DFT results

According to r²SCAN+D3(BJ), BeS (P-3m1) has a compression modulus of 44 GPa. When BeS (F-43m) is measured, the bulk modulus is 105 GPa.

According to TM, a boron atom occupying a carbon lattice site (B(C)) in CSc₅ (R-3m) (1 in 4) (remark: doubtful: it includes the strain energy of another functional's geometry) has a substitution energy E_sub of 1.7 eV.

At the r²SCAN level, the (001) face of mcbirneyite (Cu₃O₈V₂) (18.2 Å film) shows a highest spin moment of any atom of 0.694 μB.

According to r²SCAN, FeLa₂LiO₆ (R-3) (remark: not the ground state) has a highest spin moment of any atom of 2.461 μB.